With r²SCAN+U, we obtain for a randomly substituted solid solution of Fe$_{0.5}$Rh$_{1.5}$O$_{3}$ (R$\bar{3}$c, no. 167) an alloy formation energy relative to the end members of 17.6 meV per atom, an Ω (regular solution model) of 0.235 eV per shared site, a ρ$_{calc}$ of 7.28 g cm⁻³ and a deviation from Vegard's law, (V − V$_{Vegard}$)/V$_{Vegard}$ of 0.3 %. With HSE06, we obtain for Mg on B's site next to a vacancy of N in h-BN (P63/mmc) an E$_{bind}$ for p-type limit, E$_{F}$ = E$_{v}$ (positive = bound) of 2.73 eV, an E$_{bind}$ for E$_{F}$ = E$_{v}$ + E$_{g}$/2 (positive = bound) of 4.75 eV, an E$_{bind}$ for n-type limit, E$_{F}$ = E$_{c}$ (positive = bound) of 2.64 eV and an E$_{bind}$ for neutral defects (positive = bound) of 6.25 eV. Calculations on a (1 1 0)-oriented surface of orthorhombic Tb$_{3}$GaO$_{6}$ (Cmc2$_{1}$, no. 36) (outermost layer O, subsurface Tb) with r²SCAN yield a specific surface energy of 1.14 J/m². Calculations on a (11$\bar{2}$0)-oriented surface of hexagonal cuprous chromite (CuCrO$_{2}$) (P6$_{3}$/mmc, no. 194) (outermost layer CuCrO$_{2}$, subsurface CuCrO$_{2}$) with r²SCAN+U yield a magnetic moment within the atomic spheres of the uppermost Cr atoms of 2.34 μB. Calculations on a molybdenum-for-arsenic substitution (Mo$_{\mathrm{As}}$) in triclinic Ag$_{2}$VO$_{2}$(AsO$_{4}$) (P$\bar{1}$, no. 2) with r²SCAN with HSE06 band edges yield a number of unpaired spins in charge state +1 of 0.00, a number of unpaired spins in charge state 0 of 1 and a number of unpaired spins in charge state -1 of 0.00. With r²SCAN+rVV10, we obtain for a (0 0 1)-oriented surface of orthorhombic scandium oxychloride (ScOCl) (Pmmn, no. 59) (outermost layer Cl, subsurface Sc) a Δz of surface Cl (positive away from the slab center) of 0.01 angstrom. Measurements on AgVP2Se6 (C2) find a saturation moment per atom of 0.15 μB (isothermal magnetization). Calculations on triclinic AgVP$_{2}$Se$_{6}$ (P1, no. 1) with r²SCAN+rVV10 yield a magnetic moment per atom of 0.20 μB/atom. With HSE06, we obtain for a pair made of a missing oxygen atom and a gallium-for-hafnium substitution (V$_{\mathrm{O}}$–Ga$_{\mathrm{Hf}}$) in monoclinic HZO (HfZrO$_{4}$) (Pc, no. 7) (ordered alloy structure) an E(2-/3-) - E$_{VBM}$ of 5.16 eV and an E$_{CBM}$ - E(2-/3-) of 0.42 eV. Calculations on a magnesium-for-sodium substitution (Mg$_{\mathrm{Na}}$) in rhombohedral Na$_{4}$CdU$_{3}$N$_{8}$ (R$\bar{3}$m, no. 166) (lattice site 3a (0 0 0), host decomposition products as atomic reservoirs) with r²SCAN with HSE06 band edges (remark: further charges may be stable) yield a formation energy with the Fermi level at midgap of 0.29 eV. Calculations on a (0001)-oriented surface of hexagonal W$_{3}$MoS$_{8}$ (P$\bar{6}$m2, no. 187) (outermost layer S, subsurface W, S, S and Mo and, on the other side, outermost layer S, subsurface W, S, S, W, S, S and Mo) with r²SCAN+rVV10 yield an avg. surface energy γ$_{s}$ of 0.20 J/m², a work of cleavage of 24.7 meV Å⁻² and a tensile surface stress averaged over both faces and all in-plane directions of 0.0 N/m. With DD-RSH-CAM, we obtain for a lithium-for-magnesium substitution (Li$_{\mathrm{Mg}}$) in sodalite-type Mg$_{4}$P$_{6}$N$_{12}$S an acceptor ionization energy (0/-) of 1.88 eV and an E$_{CBM}$ - E(0/-) of 5.68 eV. With r²SCAN+U, we obtain for a (0 0 1)-oriented surface of monoclinic SrAg$_{2}$MnV$_{2}$O$_{8}$ (C2/c, no. 15) (outermost layer a half layer of SrO$_{2}$, subsurface V, O, AgO, O, Mn, O, AgO, O, V, SrO$_{2}$ and V) a specific surface energy of 0.71 J/m².